Calculated properties

We ran vdW-DF-cx on TiS2 in P-3m1 (remark: without LO-TO splitting) and found that its highest zone-center phonon frequency is 374 cm-1.
We ran LAK on 3C-SiC (remark: doubtful: it includes the strain energy of another functional's geometry) and found that its formation energy is -0.30 eV/atom. As measured, it has a formation enthalpy of -73.1 kJ/mol (give or take 0.033, at 298 K).